Computed values

[DFT-PBEsol] HfTi2In (space group P4/mmm): density of states N(E) averaged over approximately EF ± 0.4 eV = 1.154 states/eV per atom
[DFT-PBEsol] rhombohedral MnHgTe2 (space group R-3m, #166): magnetic moment = 0.78 μB per atom
[r2SCAN+D3(BJ)-ATM] tetragonal Ti2Pd2Ag (100) (space group P4/mbm, #127), slab thickness = 14.8 Å: surface energy σ = 2.19 J/m2
[PET-MAD-S 1.6 (machine-learned potential)] SnSe (space group P21/m) (remark: doubtful: it includes the strain energy of another functional's geometry): formation enthalpy = -0.44 eV per atom; vs experiment: SnSe (Pnma): formation enthalpy -89.96 kJ/mol
[DFT-PBEsol] tetragonal K2NaNbSe4 (100) (space group I-42m, #121), slab thickness = 12.0 Å: VBM depth below vacuum = 5.60 eV
[DFT-PBEsol] trigonal VMo3Ga2C2 (space group P3m1, #156), neutral Va_C (next to 6 Mo), pure-element reservoirs, 32-atom supercell: E_form = 0.09 eV
[HSE06+D3] rhombohedral SiSbTe3 (space group R-3, #148), nanosheet, layer number N = 1: theoretical E_gap = 1.56 eV; vs experiment: bulk SiSbTe3 (R-3): band gap 0.6 eV (powder, optical absorption edge)
[DFT-PBEsol] tetragonal Y2IrPd3Ga4 (space group P-4m2, #115), neutral Vac_Ga (site 3 of 3), pure-element reservoirs, 30-atom supercell: E_form = 2.19 eV
[r2SCAN+SOC] tetragonal AgInSn2 (space group P4/mmm, #123): density of states N(E) averaged over approximately EF ± 0.4 eV = 0.391 states/eV per atom
[HISS] NaGaO2, (010) film, about 7 Å thick, with Ag for the outermost Na: theoretical direct gap Eg,dir = 3.855 eV
[PBEsol+DMFT] Ti5WMn4 (space group P4/mmm): largest screened d-shell local moment in the paramagnetic phase = 0.504 μ_B, max. instantaneous d moment = 1.986 μ_B, mass enhancement m*/m = 1.362
[DFT-PBEsol] InCu3Au4Sn4 (space group C2/m), (100) surface, 6.6 Å film: surface energy σ = 0.72 J/m2
[DFT-r2SCAN] trigonal PdAgSn2 (space group P-3m1, #164): formation enthalpy = -0.21 eV per atom
[HISS+SOC] alpha-uranium trioxide (space group P-3m1, #164): theoretical direct gap Eg,dir = 3.738 eV; vs experiment: UO3 (P21): band gap 2.17 eV (experimental value quoted from Idriss)
[MACE-MPA-0 (machine-learned potential)] monoclinic Zr2FePtSbAs (space group Cc, #9): cell volume per atom = 19.1 Å3/atom
[DFT-HSE06] rhombohedral Ba3BiO (space group R-3m, #166): density of states N(E) averaged over approximately EF ± 0.4 eV = 0.488 states/eV per atom
[HSE12] rhombohedral CsIBr2 (cesium dibromoiodide) (space group R-3m, #166), (10-10) surface, slab thickness = 7.4 Å: electron affinity = 3.60 eV
[DFT-PBEsol] tetragonal MnFe6Ni7 (space group P4/mmm, #123): density of states N(E) averaged over approximately EF ± 0.4 eV = 0.954 states/eV per atom, spin polarisation near the Fermi level = -3.85 %, G_Hill = 109.0 GPa, E_VRH = 279.1 GPa, C11 = 406.4 GPa, C12 = 50.39 GPa
[r2SCANh] triclinic Ag4AlGa3Se8 (space group P1, #1): theoretical E_gap = 1.75 eV
[DFT-PBEsol] orthorhombic YPd6Zn5 (010) (space group Cmmm, #65), slab thickness = 18.5 Å: surface energy σ = 1.61 J/m2
[DFT-r2SCAN] monoclinic NiWO4 (nickel tungstate) (space group P2/c, #13), P_O (next to 1 Ni and 2 W), site fraction 1/16 (remark: not the ground state): theoretical largest energy gap near the Fermi level = 0.292 eV, theoretical energy of the lowest unoccupied state relative to the highest occupied state = 0.000 eV; vs experiment: undoped NiWO4 (wolframite, P2/c): band gap 2.97 eV
[DFT-PBEsol] rhombohedral InSbO3 (space group R3m, #160): low-frequency dielectric constant = 9.9
[DFT-PBEsol] rhombohedral SrCO3 (strontium carbonate) (space group R32, #155) (remark: doubtful): hole effective mass mh* harmonically averaged over directions = 2.576 m₀
[HSE12] tetragonal TiAgAl2 (100) (space group I-4m2, #119), slab thickness = 5.8 Å: theoretical E_gap = 0.00 eV